PBEsol on r2SCAN geometries gives Pt at an Ta site in a-Ta₅₀Si₂₀N₃₀ (site-averaged) (remark: not checked against measurements; a learned potential made the glass) an energy of substitution with Pt and Ta chemical potentials taken from the bulk elements of 1.09 eV.
DFT (PBEsol) gives Alᵢ in Al₃Nb (space group I4/mmm) (TiAl3 prototype, Pearson symbol tI8) (remark: not checked against measurements) an E_f,eff (300 °C, stoichiometric composition) of 3.78 eV.
r2SCAN meta-GGA predicts that the (100) Cu surface (space group Fm3̄m) (16.1 Å slab model cut between planes separated by 1.79 Å, atomic positions optimized in a (1×1) cell) has a workfunction of 4.55 eV. When the (100) surface of Cu (Fm-3m) is measured, the work function is 4.65 eV (fcc, (100) face, UPS).
detailed balance with unit sticking on RPBE//rev-vdW-DF2 gives Al(N(CH₃)₂)I2 adsorbate on Al₃Ti(110) with Al termination (remark: the same calculation in rev-vdW-DF2 missed its lab check on binding energies) a lg(k_des/s⁻¹) at T = 200 °C of 5.0, a lg(k_des/s⁻¹) at T = 300 °C of 7.4 and a lg(k_des/s⁻¹) at T = 400 °C of 9.0.